First-principles data

Within HSE06@PBE, rhombohedral sodium azide (at 6 GPa) is found to have a calculated direct gap E<sub>g</sub>,dir of 5.574 eV. Within GW (G0W0@PBE), Al<sub>3</sub>As<sub>2</sub>InP<sub>2</sub> (space group P-4m2, no. 115) is found to have a calculated direct gap E<sub>g</sub>,dir of 1.882 eV. Within HSE06@PBE, Mg<sub>2</sub>O<sub>3</sub>Zn (space group I4/mmm, no. 139) (+2.25% biaxial strain in the (001) plane) is found to have a calculated direct gap E<sub>g</sub>,dir of 4.864 eV. In experiments on unstrained AlP (F-43m), the smallest direct gap is 3.6 eV (298 K, at zone centre). Within DFT-PBE, B3 aluminum monophosphide (+1% uniaxial strain along [001]) is found to have a calculated direct gap E<sub>g</sub>,dir of 3.010 eV. As measured, unstrained AlN (wurtzite, P63mc) has a band gap of 6.2 eV (300 K, direct). Within HSE06@PBE, AlN (aluminium nitride) (+3% biaxial strain in the (0001) plane) is found to have a calculated direct gap E<sub>g</sub>,dir of 4.878 eV. Within mBJ, ZnSiN<sub>2</sub> (zinc silicon nitride) (space group R-3m, no. 166) (+3% uniaxial strain along [1-100]) is found to have a calculated direct gap E<sub>g</sub>,dir of 3.839 eV. Experimentally, BP (F-43m) has a smallest direct gap of 4.25 eV (film, photo- and electroreflectance). zinc-blende BP (space group F-43m) was studied in HSEsol, where its calculated direct gap E<sub>g</sub>,dir equals 4.343 eV. BGaP<sub>2</sub> (space group P-4m2, no. 115) was studied in PBE0@PBE, where its calculated direct gap E<sub>g</sub>,dir equals 1.685 eV. Experiment gives unstrained ZnS (zincblende, F-43m) a band gap of 3.8 eV (direct). cubic zinc monosulfide (-1% uniaxial strain along [110]) was studied in HSE06@PBE, where its calculated direct gap E<sub>g</sub>,dir equals 3.386 eV. Within PBE0, Li2CN2 (space group I4/mmm) (at 3 GPa) is found to have a calculated direct gap E<sub>g</sub>,dir of 5.742 eV. Experimentally, unstrained CdTe (F-43m) has a band gap of 1.44 eV. CdTe (cadmium(II) telluride) (+1.5% biaxial strain in the (001) plane) was studied in PBE+D3(BJ), where its calculated direct gap E<sub>g</sub>,dir equals 0.726 eV. antifluorite dirubidium sulfide (space group Fm-3m, no. 225) (at 2 GPa) was studied in DFT-PBEsol, where its calculated direct gap E<sub>g</sub>,dir equals 2.759 eV. AlN<sub>2</sub>Y (space group P3m1, no. 156) (+2% biaxial strain in the (0001) plane) was studied in HSE06@PBE, where its calculated direct gap E<sub>g</sub>,dir equals 3.185 eV. When GaAs (zincblende, F-43m) at ambient pressure is measured, the band gap is 1.42 eV (297 K, earlier measurement quoted from literature). GaAs (gallium monoarsenide) (at 2 GPa) was studied in GW (G0W0@PBE), where its calculated direct gap E<sub>g</sub>,dir equals 1.226 eV. As<sub>2</sub>CaCd<sub>2</sub> (space group P-3m1, no. 164) was studied in GW (G0W0@PBE), where its calculated direct gap E<sub>g</sub>,dir equals 0.813 eV. As measured, unstrained CaS (NaCl structure, Fm-3m) has a smallest direct gap of 5.34 eV (2 K, at X). Within HSE06@PBE, CaS (space group Fm-3m) (on the lattice of SrS) is found to have a calculated direct gap E<sub>g</sub>,dir of 4.297 eV. AsB<sub>2</sub>N (space group P-4m2, no. 115) (at 3 GPa) was studied in B3LYP, where its calculated direct gap E<sub>g</sub>,dir equals 1.554 eV. Ga3AlSb4 (space group P-43m) was studied in GW (G0W0@PBEsol), where its calculated direct gap E<sub>g</sub>,dir equals 0.941 eV. Within HSE06@PBE, calcite-type zinc(II) carbonate is found to have a calculated direct gap E<sub>g</sub>,dir of 6.853 eV. CsO (caesium peroxide) (space group Immm, no. 71) was studied in BLYP+D3, where its calculated direct gap E<sub>g</sub>,dir equals 1.905 eV. When CaCl2 (Pnnm) is measured, the band gap is 10.5 eV (single crystal, XPS and quantum yield). CaCl2 (space group Fm-3m) was studied in HSE06@PBE, where its calculated direct gap E<sub>g</sub>,dir equals 6.389 eV. As<sub>2</sub>Ca<sub>2</sub>Zn (space group I4/mmm, no. 139) was studied in TASK, where its calculated direct gap E<sub>g</sub>,dir equals 2.096 eV. Within DFT-PBE, GaN<sub>2</sub>Sc (space group R-3m, no. 166) is found to have a calculated direct gap E<sub>g</sub>,dir of 2.629 eV. Experimentally, unstrained NaInO2 (rhombohedral delafossite, R-3m) has a band gap of 3.9 eV (powder, diffuse reflectance spectroscopy). NaInO<sub>2</sub> (sodium indate) (space group R-3m, no. 166) (+1% uniaxial strain along [0001], other dimensions held) was studied in DFT (LDA), where its calculated direct gap E<sub>g</sub>,dir equals 2.128 eV.